formula & space group & system & theory & remark & result & lab value \\
\hline
MoVN$_2$ & P4/mmm & pressurized to 3 GPa & LDA & - & density of states N(E) averaged over approximately E$_F$ ± 0.2 eV 0.795 states/eV per atom & - \\
ZnSiO$_3$ & C2/m & - & rigid-ion Morse (force field) & doubtful: it relaxed to a cell whose proportions differ from the given one's by over 8% & volume 11 A^3/atom & ZnSiO3 (C2/c): volume 11.05 Å³/atom (diffraction) \\
W$_5$TaN$_6$ & Pm & (001) plane strained biaxially by -0.8% & optB88-vdW & - & density of states N(E) averaged over approximately E$_F$ ± 0.4 eV 0.453 states/eV per atom & - \\
AlGa$_2$As$_3$ & Imm2 & under uniaxial strain of +3% in the [010] direction & B3LYP & - & computed E$_{gap}$ 1.8 eV & - \\
rocksalt HgTe & - & pressurized to 0.5 GPa & MS2 & - & computed E$_{gap}$ 0.0 eV & HgTe (zincblende, F-43m) at ambient pressure: band gap 0.0 eV (298 K, zero-gap, direct) \\
Al$_2$In$_2$P$_3$Sb & Cmm2 & P2 ordering & rev-vdW-DF2 & - & total-energy difference E − E(ordered Cmm2) 0.003 meV/atom & - \\
HfTiO4 & C2 & +1% biaxial strain in the (001) plane & PBEsol & - & volume 13 A^3/atom & - \\
AgTe & F-43m & - & PBE & - & density of states N(E) averaged over approximately E$_F$ ± 0.2 eV 0.895 states/eV per atom; ⟨v$_F$⟩ 5.431 10⁵ m/s; energy relative to the Pnma phase 109.9 meV/atom & - \\
InGaPSb & R3m & -0.5% biaxial strain in the (0001) plane & PET-OMAD-S (machine-learned potential) & - & strain energy 0.430 meV/atom; average of the two in-plane principal stresses (tension taken as positive) -0.516 GPa & - \\
HfTlAlBi2 & P-4m2 & - & PET-OMAD-S (machine-learned potential) & - & volume 31 A^3/atom & - \\
Sn$_5$Si$_6$ & C2/c & - & PBEsol & - & density of states N(E) averaged over approximately E$_F$ ± 0.4 eV 0.462 states/eV per atom & - \\
As$_2$Se$_3$ & - & 2D sheet, +1.6% in-plane biaxial strain & HSE06@PBE & - & EA 3.5 eV & - \\